Calculated properties

When tetragonal InYAl2N4 (P-42m, #111) is calculated with GGA-PBE (remark: without LO-TO splitting), the ω_max(Γ) is 653 cm^-1.

When monoclinic ZnSCl (P21/m, #11) is calculated with r2SCAN+D3(BJ), the volume is 18.7 A^3/atom.

When MgNb2O6 (P42/mnm) (-1.5% biaxial strain in the (001) plane) is calculated with HSE06@PBE, the computed energy gap is 4.25 eV. Experiment gives unstrained MgNb2O6 (Pbcn) an optical gap of 4.2 eV (single crystal, 15 K, optical absorption edge).

We ran GGA-PBEsol on rhombohedral TiSi6C7 (R3m, #160) and found that its electron band mass is 1.10 mₑ.

We ran r²SCAN on monoclinic La2Lu2N3F3 (Pm, #6) (-1% isotropic strain within the (001) plane) and found that its electron band mass is 0.78 mₑ.

We ran WC on monoclinic ordered Hf0.8Zr0.2O2 (C2/m, #12) (at p = 10 GPa) and found that its volume is 10.3 A^3/atom.

When AlB2-type ZrB2 (+3.6% strain applied along the [11-20] axis) is calculated with PET-OMat-S (machine-learned potential), the volume is 10.6 A^3/atom. In the lab, unstrained ZrB2 (P6/mmm) shows a volume of 10.18 Å³/atom (diffraction).

We ran rev-vdW-DF2 on cubic AlLa (Pm-3m, #221) and found that its density of states within about 0.2 eV of the Fermi energy is 0.413 states/eV per atom and its average vF is 4.353 10⁵ m/s.

When tetragonal ordered AlP0.5As0.5 (P-4m2, #115) (in the unit cell of Ga2PAs) is calculated with MACE-MPA-0 (machine-learned potential) (remark: without LO-TO splitting), the ω_max(Γ) is 379 cm^-1.

We ran PET-OMat-S (machine-learned potential) on monoclinic Ag6GeWS8 (Pm, #6) (remark: without LO-TO splitting) and found that its ω_max(Γ) is 440 cm^-1.

We ran GLLB-SC on MgCdSiGeO6 (R3) (+1.5% biaxial strain in the (0001) plane) and found that its computed min. direct gap is 4.825 eV.

We ran PET-OMAD-S (machine-learned potential) on tetragonal LiAs (P4/mmm, #123) and found that its arithmetic mean of the Voigt and Reuss shear moduli is 21.03 GPa, its E_Hill is 56.41 GPa, its C11 is 134.0 GPa, its C12 is 33.48 GPa, its C13 is 30.40 GPa and its C33 is 87.02 GPa.

When orthorhombic LiInS2 (Pna21, #33) (shear strain of +1.5% between the [100] and [010] directions) is calculated with HSE06@PBE, the computed energy gap is 3.11 eV. In the lab, unstrained LiInS2 (Pna21) shows a band gap of 3.59 eV (298 K).

We ran PBE+D3(BJ) on hexagonal ordered InSe0.5S0.5 (P63mc, #186) and found that its formation energy per atom is -0.52 eV/atom.

When tetragonal ordered Na2S0.5Se0.5 (P4/mmm, #123) (+2% isotropic strain within the (001) plane) is calculated with GGA-PBEsol, the reciprocal of the direction-averaged inverse hole effective mass is 0.821 mₑ, the elastic strain energy is 2.461 meV/atom and the mean in-plane stress σ∥ (positive = tensile) is 1.103 GPa.

When trigonal YAl2Si2 (P-3m1, #164) (+1.2% strain applied along the [1-100] axis) is calculated with r²SCAN, the length of lattice vector a is 4.214 Å, the unit-cell edge length c is 6.584 Å, the mass per unit volume is 3.290 g cm⁻³, the average nearest-neighbor distance is 2.594 Å, the shortest Al–neighbor distance in the first coordination shell is 2.500 Å and the distance from aluminum to the furthest atom in its first coordination sphere is 2.511 Å. Experimentally, unstrained YAl2Si2 (P-3m1) has a = 4.195, c = 6.581 Å (diffraction).

We ran GGA-PBEsol on famatinite Ga0.75Al0.25As (+3% uniaxial deformation along [100], cell otherwise fixed) and found that its reciprocal of the direction-averaged inverse hole effective mass is 0.080 mₑ, its elastic strain energy is 6.790 meV/atom and its σ_uniaxial (tensile > 0) is 3.161 GPa.

We ran LAK on lonsdaleite (C) (P63/mmc) and found that its computed energy gap is 4.14 eV. As measured, C (diamond, Fd-3m) has a band gap of 5.48 eV (CVD).

We ran GGA-PBEsol on EuGe2-type CaSi2 (-1.5% isotropic strain within the (11-20) plane) and found that its length of lattice vector a is 3.836 Å, its unit-cell edge length c is 4.760 Å, its mass per unit volume is 2.603 g cm⁻³, its average nearest-neighbor distance is 2.556 Å, its shortest Si–neighbor distance in the first coordination shell is 2.360 Å and its distance from silicon to the furthest atom in its first coordination sphere is 2.382 Å. Measurements on unstrained CaSi2 (P-3m1) find a = 3.85, c = 5.2 Å (diffraction). Measurements on unstrained CaSi2 (R-3m) find a density of 2.5 g/cm³ (298 K).

We ran HSE on monoclinic K4NiPdAs4 (C2/m, #12) (remark: doubtful: the step to a band edge, which was taken from another method's bands, may not hold here) and found that its computed min. direct gap is 1.331 eV.

When monoclinic Pb2ZrHfSe6 (Cm, #8) is calculated with GGA-PBE, the electron band mass is 0.67 mₑ.

We ran GGA-PBEsol on cubic ordered Mg0.75Cd0.25O (Pm-3m, #221) (in the unit cell of Mg3NiO4) (remark: doubtful) and found that its reciprocal of the direction-averaged inverse hole effective mass is 0.539 mₑ.

We ran r²SCAN on AlN (F-43m) (+0.8% biaxial strain in the (001) plane) and found that its ε(0) is 8.1. In the lab, AlN (F-43m) shows a static permittivity of 8.07 (film, from the ellipsometric dielectric function).

When a sheet of Mo2Te3S (+2.4% biaxial strain in its plane) is calculated with r2SCAN+SOC (remark: doubtful), the EA is 4.06 eV.

When tetragonal Li4SrSe2I2 (P4/mmm, #123) (+1% strain applied along the [110] axis) is calculated with RPBE, the reciprocal of the direction-averaged inverse hole effective mass is 0.794 mₑ, the elastic strain energy is 0.299 meV/atom and the σ_uniaxial (tensile > 0) is 0.348 GPa.

When Ti3Sn (Cmcm) (-1% uniaxial strain along [010]) is calculated with PET-OMat-S (machine-learned potential), the volume is 18.0 A^3/atom.

When tetragonal ZrNb2CN2 (I4/mmm, #139) (+3% isotropic strain within the (110) plane) is calculated with revTPSS, the computed energy gap is 0.00 eV.

We ran CHGNet 0.3.0 (machine-learned potential) on tetragonal Pb2SnTiO6 (P4/mmm, #123) (at p = 3 GPa) and found that its volume is 13.1 A^3/atom.

We ran r²SCAN on tetragonal ScCr5Sn2C2 (I4/mmm, #139) and found that its density of states within about 0.2 eV of the Fermi energy is 0.788 states/eV per atom, its DOS spin polarization near EF is 39.60 % and its largest single-site spin moment (m_max) is 2.979 Bohr magnetons.

We ran GGA-PBEsol on orthorhombic TiTaO4 (Cmmm, #65) (at p = 10 GPa) and found that its density of states within about 0.2 eV of the Fermi energy is 0.577 states/eV per atom, its largest single-site spin moment (m_max) is 0.000 Bohr magnetons and its DOS spin polarization near EF is 7.91 %.

When tetragonal Pb2TiTaO6 (P4/mmm, #123) (+0.5% strain applied along the [100] axis) is calculated with TPSS (remark: doubtful), the net magnetization is 0.07 μ_B/atom.

When trigonal CdZn2Te3 (P3m1, #156) (+2% strain applied along the [1-100] axis) is calculated with bond-order (force field), the volume is 29.7 A^3/atom.